Computed values

Co3NiSi8 (Pmmm, No. 47), Cu_Co center (site 1 of 2), substitution level 1/6 | DFT-PBE | a-axis length 3.819 Å | length of lattice vector b 5.394 Å | cell parameter along the c axis 7.614 Å | average nearest-neighbor distance at the 8-coordinate dopant site 2.396 Å | change in cell volume per atom 1.346 %
Mn3Ga (P-6m2, No. 187) | DFT-PBEsol | a-axis length 2.559 Å | cell parameter along the c axis 7.954 Å | mass per unit volume 8.633 g/cm³ | average distance from each atom to its closest neighbor 2.439 Å | average distance from Ga to its 12 nearest neighbors 2.557 Å [experiment: Mn3Ga (tetragonal, I4/mmm): density = 7184 kg/m³ (300 K, from X-ray cell)]
ScV2N2Br (P-6m2, No. 187) | DFT-PBE | a-axis length 3.123 Å | cell parameter along the c axis 9.375 Å
PaIr3 (P4/mmm, No. 123), Ni_Ir center (site 2 of 2), biaxial ε_∥ = +2.4% on (001), doping level 1/24 | DFT-PBEsol | a-axis length 4.134 Å | cell parameter along the c axis 3.938 Å | average nearest-neighbor distance at the 12-coordinate dopant site 2.862 Å | change in cell volume per atom -0.435 %
GeCrTe3, sheet | DFT (LDA) | a-axis length 6.711 Å | average distance from each atom to its closest neighbor 2.560 Å | thickness between the outermost atoms 3.346 Å | average distance from Ge to its 4 nearest neighbors 2.527 Å
Fe5Co3 (Im-3m) | DFT-PBEsol | a-axis length 5.603 Å
In2Ga6Se5S3 (P3m1, No. 156) | PBE+D3(BJ) | a-axis length 3.767 Å | cell parameter along the c axis 31.88 Å
tetragonal WSi2 (I4/mmm), under -0.5% of biaxial strain in the (001) plane | DFT-PBEsol | a-axis length 3.188 Å | cell parameter along the c axis 7.832 Å [experiment: unstrained WSi2 (tetragonal, I4/mmm): a = 3.21, c = 7.88 Å]
Pb2FeTaO6 (Fm-3m, No. 225) | DFT-PBEsol (remark: not the ground state) | a-axis length 7.975 Å | mass per unit volume 9.783 g/cm³ | average distance from each atom to its closest neighbor 2.153 Å | average distance from Pb to its 12 nearest neighbors 2.820 Å
Cd4Hg2SSe5 (P1, No. 1) | DFT-r2SCAN | a-axis length 4.323 Å | length of lattice vector b 8.268 Å | cell parameter along the c axis 10.28 Å | mass per unit volume 6.207 g/cm³ | average distance from each atom to its closest neighbor 2.626 Å | average distance from Hg to its 4 nearest neighbors 2.666 Å
PtCuAl3 (P3m1, No. 156), ε_biaxial = +2%, strain plane (0001) | DFT-PBE | a-axis length 4.325 Å | cell parameter along the c axis 5.036 Å
Sn3GeSi2N8 (Pm, No. 6), Sb_Si center (site 1 of 2), substitution level 1/4 | DFT (LDA) | a-axis length 8.109 Å | length of lattice vector b 3.241 Å | cell parameter along the c axis 8.362 Å | average nearest-neighbor distance at the 4-coordinate dopant site 2.012 Å | change in cell volume per atom 4.054 %
Pb2Sn4Se3Te3 (P2/m, No. 10) | DFT-r2SCAN | a-axis length 7.630 Å | length of lattice vector b 4.420 Å | cell parameter along the c axis 10.86 Å
ZrSnTe (P4/nmm, No. 129) | DFT-PBE | a-axis length 4.097 Å | cell parameter along the c axis 8.769 Å | mass per unit volume 7.614 g/cm³ | average distance from each atom to its closest neighbor 3.014 Å | minimum atomic pair distance r_min 2.897 Å [experiment: a = 4.055, c = 8.711 Å, density = 7.826 g/cm³ (tetragonal, calculated from X-ray cell)]
TiNb2N3 (Cmcm, No. 63) | DFT-r2SCAN | a-axis length 2.963 Å | length of lattice vector b 15.37 Å | cell parameter along the c axis 5.422 Å
NaCl-type NaI | DFT-PBEsol | a-axis length 6.392 Å | mass per unit volume 3.812 g/cm³ | average distance from each atom to its closest neighbor 3.196 Å | minimum atomic pair distance r_min 3.196 Å [experiment: a = 6.47 Å (fcc, 298 K), density = 3.67 g/cm³ (undoped)]
wurtzite AlP (P63mc), Te substituting for P, 12.5% Te | DFT-r2SCAN | a-axis length 3.932 Å | cell parameter along the c axis 6.415 Å | average nearest-neighbor distance at the 4-coordinate dopant site 2.686 Å | change in cell volume per atom 4.357 %
TiVO3 (R3c, No. 161), Pb_V center, doped with 25% lead | DFT-r2SCAN (remark: not the ground state) | a-axis length 5.223 Å | cell parameter along the c axis 13.97 Å | average nearest-neighbor distance at the 6-coordinate dopant site 2.503 Å | change in cell volume per atom 5.875 %
HfZrN2 (C2/m, No. 12), C_N center (next to 3 Hf and 3 Zr), doped with 6.25% carbon | DFT-r2SCAN | a-axis length 10.69 Å | length of lattice vector b 3.223 Å | cell parameter along the c axis 5.609 Å | average nearest-neighbor distance at the 6-coordinate dopant site 2.258 Å | change in cell volume per atom 0.533 %
Mg2VBr6 (P-31m, No. 162), Zn_Mg center, substitution level 1/6 | DFT-PBEsol | a-axis length 6.529 Å | cell parameter along the c axis 5.920 Å | average nearest-neighbor distance at the 6-coordinate dopant site 2.619 Å | change in cell volume per atom -0.718 %
FePt2Ni (P4/mmm) | DFT-PBE | a-axis length 3.866 Å | cell parameter along the c axis 3.678 Å [experiment: a = 3.871, c = 3.635 Å (ferronickelplatinum)]
zinc-blende GaP (F-43m, No. 216), Si_P center, substitution level 1/16 | DFT-PBEsol | a-axis length 5.450 Å | average nearest-neighbor distance at the 4-coordinate dopant site 2.364 Å | change in cell volume per atom 0.454 %
Ga4Te2SeS (P3m1, No. 156), Zn_Ga center (site 1 of 4), substitution level 1/16 | PBE+D3(BJ) | a-axis length 3.904 Å | cell parameter along the c axis 15.96 Å | average nearest-neighbor distance at the 4-coordinate dopant site 2.432 Å | change in cell volume per atom -1.594 %
MgSiO3 (P-1, No. 2), Al_Mg center, substitution level 1/6 | DFT-PBE | a-axis length 2.975 Å | length of lattice vector b 5.557 Å | cell parameter along the c axis 6.480 Å | average nearest-neighbor distance at the 6-coordinate dopant site 1.980 Å | change in cell volume per atom -0.802 %